Mg2ZnIn (Imm2) by r²SCAN => density 4.551 g/cm^3, average nearest-neighbor distance ⟨dNN⟩ 2.880 Å, avg. distance from In to its 12 NNs 3.132 Å, avg. distance from Zn to its 12 NNs 3.080 Å
PtTe2 (P-3m1) by revPBE => density of states N(E) averaged over approximately EF ± 0.2 eV 0.424 states/eV per atom
monoclinic yttrium tantalum oxide YTaO4 (#12) by MACE-MPA-0 (machine-learned potential) => formation enthalpy -3.37 eV atom⁻¹; vs observed: YTaO4 (M' monoclinic, P2/c): formation enthalpy = -2067 kJ/mol (powder, 298 K, oxide melt solution calorimetry with literature oxide enthalpies)
P, sheet by r2SCAN+rVV10 => EA 4.27 eV
monoclinic Na3ICl2 (#15) by GGA-PBEsol (remark: doubtful) => hole eff. mass (directional harmonic avg.) 1.553 m₀
YScInN3 (I4mm) by HSE06 => computed minimum direct energy gap 1.773 eV
Si2GeSn (R3m), (11-20) surface, 8.2 Å film, hydrogen-capped by HSE06 => computed minimum direct energy gap 1.831 eV
hexagonal aluminum gallium nitride Al3GaN4 (#186) by GGA-PBE => density 3.932 g/cm^3, average nearest-neighbor distance ⟨dNN⟩ 1.910 Å, unit-cell parameter a 6.297 Å, cell length c 5.084 Å, avg. distance from Ga to its 4 NNs 1.970 Å, avg. distance from Al to its 4 NNs 1.905 Å
insizwaite (PtBi2), neutral interstitial Bi, 24-atom cell by GGA-PBE => density of states N(E) averaged over approximately EF ± 0.4 eV 0.421 states/eV per atom
tetragonal magnesium lead oxide Mg3PbO4 (#107) by rev-vdW-DF2 => formation enthalpy -2.13 eV atom⁻¹
WMoSe2Te2 (Pm), sheet, 2 layers by PBE+D3(BJ) (remark: doubtful) => EA 3.77 eV
tetragonal barium zirconium tin oxide Ba2ZrSnO6 (#123), In replacing Sn, 1 in 4 by GGA-PBE => unit-cell parameter a 4.225 Å, cell length c 8.396 Å, mean distance between the dopant and its 6 nearest neighbours 2.172 Å, relative change in volume per atom 1.210 %
rhombohedral CaCN2 (#166), neutral interstitial O atom, 32-atom cell by GGA-PBE => maximum atomic displacement in the host lattice 0.947 Å
(010)-oriented orthorhombic MoGeSi surface (#65), 4.0 Å film by GGA-PBEsol (remark: doubtful: it includes the strain energy of another functional's geometry) => surface formation energy 2.08 J m⁻²
hexagonal SiC (#187), sheet, 4 layers by rev-vdW-DF2 => average nearest-neighbor distance ⟨dNN⟩ 1.788 Å, distance between the outermost atomic planes 10.01 Å, average interlayer spacing 3.332 Å
C40 NbSi2 (P6222), (0001) surface, 4.4 Å film by r²SCAN => density of states N(E) averaged over approximately EF ± 0.2 eV 0.652 states/eV per atom